First-principles data

In experiments on CuBS2 (I-42d), the optical gap is 3.61 eV (at an unstated temperature, by diffuse reflectance, on a powder). CuBS<sub>2</sub> in I-42d (under biaxial strain of +2.25% in the (100) plane, other dimensions fixed) was studied in HISS, where its calculated smallest direct gap equals 3.394 eV.
Within HSE, Cr<sub>2</sub>AgScO<sub>8</sub> in I-4m2 is found to have a calculated smallest direct gap of 2.113 eV and an orientationally averaged effective hole mass (harmonic average) of 2.653 m₀.
Within evGW0@r2SCAN, CaC2-type barium dioxide (under biaxial strain of -4.5% in the (110) plane, other dimensions fixed) is found to have a calculated smallest direct gap of 4.058 eV.
GaCu<sub>2</sub>LuS<sub>4</sub> in I-4 was studied in DD-RSH-CAM, where its calculated smallest direct gap equals 3.321 eV.
Ca<sub>2</sub>SbI in R-3m (same cell size and shape as Pb<sub>2</sub>SbI) was studied in M11, where its calculated smallest direct gap equals 6.075 eV.
Na3HF2 in Immm (-1.6% uniaxial strain along [001]) was studied in DFT-LDA, where its calculated smallest direct gap equals 5.357 eV.
Zn2GeSiN4 in I-42m (-1% uniaxial strain along [001]) was studied in MVS, where its calculated smallest direct gap equals 2.614 eV.
BaHOBr in P6<sub>3</sub>mc was studied in HSEsol+SOC, where its calculated smallest direct gap equals 5.639 eV.
In<sub>2</sub>SbGaAlAs<sub>5</sub> in Cm (+4.5% [001] uniaxial strain) was studied in HSE, where its calculated smallest direct gap equals 1.134 eV.
InYSe<sub>3</sub> in R3m was studied in SCAN0, where its calculated smallest direct gap equals 2.443 eV.
Within GW (G0W0@HSE06), KInC2O6 in R-3 (+1.6% biaxial strain in the (0001) plane) is found to have a calculated smallest direct gap of 7.634 eV.
Sr<sub>3</sub>Ba<sub>3</sub>P<sub>3</sub>ICl<sub>2</sub> in Cm was studied in HSE, where its calculated smallest direct gap equals 2.193 eV.